Computed values

Q: What does PBE give for WGeC2 (P3m1) (on the lattice of WSiC2)?
A: The electronic DOS in a window of about ±0.4 eV centered on the Fermi energy is 0.312 states/eV per atom.

Task: estimate the PET-OMAD-S (machine-learned potential) result for orthorhombic FeS2 (Pnnm) (constrained to the FeSe2 lattice).
Answer: Hill shear modulus 76.54 GPa, aggregate Young's modulus Y (VRH) 161.9 GPa, Poisson's ratio (Voigt–Reuss–Hill average) 0.058, speed of sound (longitudinal, polycrystalline) 6.245 km s⁻¹, isotropic aggregate VS 4.279 km s⁻¹ and θD from elastic constants 552.0 K
Measurements on unstrained FeS2 (Pa-3) find a Poisson's ratio of 0.16 (295 K, Voigt-Reuss-Hill average of measured elastic constants) and a Debye temperature of 645 K (from Debye-type fit to thermal expansion). Measurements on unstrained FeS2 (pyrite, Pa-3) find a shear modulus of 125.7 GPa (single crystal, 298 K), a Young's modulus of 286.8 GPa (298 K, average value), a longitudinal speed of sound of 7.9 km/s and a transverse speed of sound of 5.05 km/s (mean value for mineral).

Q: What does PBE give for monoclinic Pb2P2O7 (P21/c) ((001) plane strained biaxially by +1.5%) (remark: doubtful)?
A: The average electron effective mass is 0.79 m_e.

Q: What does WC give for rhombohedral GaYN2 (R3m)?
A: The average electron effective mass is 0.15 m_e.

Q: What does PBEsol give for Sr2LaNbO6 (Pmm2) (-1.5% biaxial strain in the (001) plane) (remark: doubtful)?
A: The hole conductivity effective mass (directional harmonic mean) is 2.603 m_e.

Task: estimate the PBEsol result for rhombohedral Ge2SiN4 (R3m).
Answer: a-axis length 5.723 Å, c lattice constant 14.00 Å, density ρ 5.755 g/cm³ and average nearest-neighbor distance 1.872 Å

Task: estimate the PBE result for monoclinic SnWO5 (Pm) (-3.6% axial strain in the [001] direction).
Answer: strain energy 5.832 meV per atom and uniaxial stress (tension positive) -3.505 GPa

Q: What does HSE06@PBE give for tetragonal Sr2HfSnO6 (I4/m) (uniaxial [110] strain of +2%, laterally clamped)?
A: The computed bandgap energy is 6.09 eV.